Computed values

| formula | space group | system | functional | remark | result | experimental value |
|---|---|---|---|---|---|---|
| AlBN2 | R3m, No. 160 | +1.5% axial strain along [0001] at fixed cross-section | HSE06 hybrid DFT | - | calculated direct band gap 5.144 eV | - |
| PtGe2 | Pnnm | +2% biaxial strain in the (001) plane | PET-OMAD-S (machine-learned potential) | - | lowest zone-centre optic mode frequency (negative when imaginary) 75.48 cm^-1 | - |
| TaW2MoAs4 | Amm2 | - | HSE06 hybrid DFT | - | calculated energy band gap 0.00 eV | - |
| O4VY | I4_1/amd, No. 141 | - | PET-OMAD-S+D3(BJ) (machine-learned potential) | - | lattice thermal conductivity at 300 K, averaged over x, y and z 8.137 W m⁻¹ K⁻¹; 300 K lattice thermal conductivity (LTC) transverse to the c axis 6.727 W m⁻¹ K⁻¹; c-axis κ_lat at 300 K 10.96 W m⁻¹ K⁻¹; directionally averaged lattice thermal conductivity at 300 K without isotope scattering 8.146 W m⁻¹ K⁻¹ | thermal conductivity 9.5 W/(m K) (single crystal, along c, undoped, approximate literature average), thermal conductivity 8.9 W/(m K) (in the basal plane, 295 K, quasi-one-dimensional flash method), thermal conductivity 12.1 W/(m K) (along c, 295 K, quasi-one-dimensional flash method) |
| AuS2Sb | P-1, No. 2 | - | GGA-PBEsol | - | unit-cell parameter a 5.496 angstrom; b lattice parameter 6.468 angstrom; unit cell dimension c 6.470 angstrom; density ρ 6.288 g/cm^3; mean nearest-neighbor separation 2.331 angstrom; average bond length from Sb to its 4 closest atoms 2.604 angstrom | - |
| CdPbSSe | P3m1, No. 156 | - | HSE06 hybrid DFT | - | mean atomic volume 31.7 Å³ per atom | - |
| HfIrSn | F-43m | - | HSE06 hybrid DFT | - | mean atomic volume 21.1 Å³ per atom | - |
| Al4Ru2Sc3Ti3 | I4/mmm, No. 139 | - | PET-MAD-S 1.6 (machine-learned potential) | - | mean atomic volume 16.8 Å³ per atom | - |
| Pd5Sn | C2/m, No. 12 | - | PET-OMat-S (machine-learned potential) | - | mean atomic volume 16.0 Å³ per atom | - |
| Rh2W | Cmcm, No. 63 | - | r2SCAN meta-GGA | - | mean atomic volume 14.3 Å³ per atom | - |
| CrF6Mg | R-3, No. 148 | - | r2SCAN meta-GGA | - | density ρ 3.286 g/cm^3; mean nearest-neighbor separation 1.843 angstrom; unit-cell parameter a 5.023 angstrom; unit cell dimension c 13.20 angstrom; average Mg-site bond length (6 nearest neighbors) 1.982 angstrom | a = 5.091, c = 13.143 Å (diffraction) |
| ordered NaMgP0.5As0.5 | P4mm, No. 99 | - | r2SCAN meta-GGA | - | lattice thermal conductivity at 300 K, averaged over x, y and z 1.881 W m⁻¹ K⁻¹; 300 K lattice thermal conductivity (LTC) transverse to the c axis 2.160 W m⁻¹ K⁻¹; c-axis κ_lat at 300 K 1.321 W m⁻¹ K⁻¹; directionally averaged lattice thermal conductivity at 300 K without isotope scattering 1.906 W m⁻¹ K⁻¹ | - |
| LiBa2CuAs2 | P-6m2 | on the lattice of LiBa2CuSb2 | HSE12s | - | calculated energy band gap 0.76 eV | - |
| Br5ClGaLuRb2 | P1, No. 1 | - | PET-OMAD-S (machine-learned potential) | doubtful: the cell and its end members may not have kept one structure | mixing energy relative to Rb2LuGaBr6 and Rb2LuGaCl6 in the R-3 structure -4.232 meV atom⁻¹ | - |
| Al2Cu | P2_1/m, No. 11 | - | r2SCAN meta-GGA | - | average Cu-site bond length (12 nearest neighbors) 2.708 angstrom | - |
| Ta2Ti4C3N3 | P3m1 | - | GGA-PBEsol | - | bulk resistivity at room temperature 40.0 μΩ·cm | - |
| SrCaMgAsP | Cmc21 | - | r2SCAN meta-GGA | - | bulk modulus K 47 GPa | - |
| GaLiPt | P6_3/mmc, No. 194 | - | HSE06 hybrid DFT | - | E_form -0.78 eV per atom | - |
| double perovskite Ba2BiErO6 | - | constrained to the Ba2ErSbO6 lattice | HSE06 hybrid DFT | doubtful: the run may have ended in a false, metastable or unconverged electronic or spin state | calculated energy band gap 0.00 eV | - |
| ordered CeMnSi0.5Ge0.5 | P4mm, No. 99 | - | PET-OMat-S (machine-learned potential) | - | highest zone-center phonon frequency of the computed cell 342.2 cm^-1; mixing energy relative to CeMnSi and CeMnGe in the P4/nmm structure 3.44 meV atom⁻¹ | - |
| VNb | Fd-3m | - | r2SCAN meta-GGA | - | calculated energy band gap 0.00 eV | - |
| ISbSe | P6_3mc, No. 186 | - | rev-vdW-DF2 | without LO-TO splitting | highest Γ-point phonon frequency 196 cm^-1 | ISbSe (Pnma): highest zone-centre phonon 207 cm⁻¹ (film, Raman) |
| FrNbS4Tl2 | I-42m, No. 121 | - | r2SCAN meta-GGA | - | average electronic part of the relative permittivity 5.042; long-wavelength index of refraction (isotropic average) 2.245; birefringence (n_e − n_o) -0.327 | - |
| CuHfPt2 | P4/mmm, No. 123 | - | MACE-MPA-0 (machine-learned potential) | without LO-TO splitting | highest Γ-point phonon frequency 175 cm^-1 | - |